Simulation summary

Zn6S3Se2Te (Cm), neutral Zn vacancy (next to 1 S, 1 Se and 2 Te), 36-atom cell / HSE06 / theoretical widest gap near the Fermi level 1.393 eV / theoretical gap between filled and empty levels 1.393 eV
mullite-type Bi₂Al₄O₉ / HLE16 / theoretical widest gap near the Fermi level 4.107 eV / theoretical gap between filled and empty levels 4.107 eV
Ge7 S1 Sb1 Se6 Te1 (P1), two dopants in close proximity / HSE06 / theoretical widest gap near the Fermi level 0.423 eV / theoretical gap between filled and empty levels 0.423 eV
Ac1 Na2 Sb1 Te4 (P2/m), selenium substitutional on tellurium (next to 1 Ac, 3 Na and 2 Sb), 1/16 substitution / B3PW91 / theoretical widest gap near the Fermi level 1.678 eV / theoretical gap between filled and empty levels 1.678 eV
AgCu2PS4 (Pmn21), Sb substituting for P, 1 in 4 / HISS / theoretical widest gap near the Fermi level 2.611 eV / theoretical gap between filled and empty levels 2.611 eV
Be1 P2 (C2/c) / evGW@r2SCAN / theoretical widest gap near the Fermi level 1.697 eV / theoretical gap between filled and empty levels 1.697 eV
Ga1 In1 N2 (Amm2), lead substitutional on indium (site 2 of 3), 1/8 substitution / LDA (remark: doubtful) / theoretical widest gap near the Fermi level 0.207 eV; vs measured: In0.5Ga0.5N (alloy, wurtzite, P63mc): band gap 1.75 eV (film, 295 K, optical absorption)
BaZn2Si2O7 (Cmcm), Ge substituting for Si, 1 in 4 / HSE06 / theoretical widest gap near the Fermi level 5.048 eV / theoretical gap between filled and empty levels 5.048 eV
stannite-type Cu₂CdSiTe₄, zirconium substitutional on copper, 1/8 substitution / HSE06 / theoretical widest gap near the Fermi level 0.734 eV / theoretical gap between filled and empty levels 0.000 eV
Al4 C1 O4 (Cmc2₁) / HSE06 / theoretical widest gap near the Fermi level 5.184 eV / theoretical gap between filled and empty levels 5.184 eV
Bi4 Ge1 Te7 (P-3m1), scandium substitutional on bismuth (site 2 of 2), 1/12 substitution / HISS / theoretical widest gap near the Fermi level 1.294 eV / theoretical gap between filled and empty levels 1.294 eV; vs measured: undoped Bi4 Ge1 Te7 (P-3m1): band gap 0.21 eV (powder, temperature dependence of resistivity in the intrinsic region)
hexagonal perovskite Ba₅Ta₄O₁₅, phosphorus substitutional on oxygen (site 1 of 3), 1/15 substitution / HSE06 (remark: doubtful) / theoretical widest gap near the Fermi level 1.038 eV / net spin moment of the cell 0.500 μB / largest spin moment on one atom 0.192 μB; vs measured: Ba5Ta4O15 (P-3m1): band gap 4.06 eV (undoped)
Lu3Al5O12 (Ia-3d), Ti substituting for Lu, 1 in 12 / HSE06 / theoretical widest gap near the Fermi level 3.273 eV / theoretical gap between filled and empty levels 3.273 eV / net spin moment of the cell 1 μB / largest spin moment on one atom 0.835 μB; vs measured: undoped Lu3Al5O12 (garnet, Ia-3d): optical gap 7.5 eV (Ce3+-activated phosphor host)
Bi1 O4 Ta1 (Pnc2) / HSE06 / theoretical widest gap near the Fermi level 4.551 eV / theoretical gap between filled and empty levels 4.551 eV; vs measured: Bi1 O4 Ta1 (phase not stated): band gap 2.6 eV
double perovskite Cs₂AgAuCl₆ (I4/mmm) / PBEsol / theoretical widest gap near the Fermi level 1.492 eV / theoretical gap between filled and empty levels 0.634 eV
C1 Se1 Y2 (P6₃/mmc), silicon substitutional on carbon, 1/8 substitution / HSE06 / theoretical widest gap near the Fermi level 0.230 eV / theoretical gap between filled and empty levels 0.230 eV
Br6 Rb2 Zr1 (I4/m), neutral bromine vacancy (5-fold site), 36 atoms per supercell / PBEsol / theoretical widest gap near the Fermi level 2.662 eV / theoretical gap between filled and empty levels 0.000 eV
Al2 S1 Se2 (I4₁md) / DD-PBE0 / theoretical widest gap near the Fermi level 4.218 eV / theoretical gap between filled and empty levels 4.218 eV
Cd5 S1 Se4 (I-4m2), gallium substitutional on cadmium (site 2 of 3), 1/15 substitution / PBEsol+D3 / theoretical widest gap near the Fermi level 0.425 eV / theoretical gap between filled and empty levels 0.000 eV
Ba1 O3 Zr1 (I4/mcm), gold substitutional on zirconium, 1/8 substitution / HSE06 / theoretical widest gap near the Fermi level 1.162 eV / theoretical gap between filled and empty levels 0.000 eV; vs measured: undoped Ba1 O3 Zr1 (cubic perovskite, Pm-3m): band gap 5.3 eV
Sc2Zn2O5 (P-3m1) / PBEsol / theoretical widest gap near the Fermi level 2.639 eV / theoretical gap between filled and empty levels 2.639 eV
Cd1 Hg4 S1 Se4 (Imm2), neutral selenium vacancy (site 3 of 4), 30 atoms per supercell / SCAN0 / theoretical widest gap near the Fermi level 1.767 eV / theoretical gap between filled and empty levels 1.767 eV
Ruddlesden-Popper Sr₂TiO₄ / PBEsol / theoretical widest gap near the Fermi level 1.973 eV / theoretical gap between filled and empty levels 1.973 eV; vs measured: band gap 3.5 eV (powder, UV-Vis against BaSO4)
InAl4As2Sb3 (R3m) / HSE06 / theoretical widest gap near the Fermi level 0.435 eV / theoretical gap between filled and empty levels 0.435 eV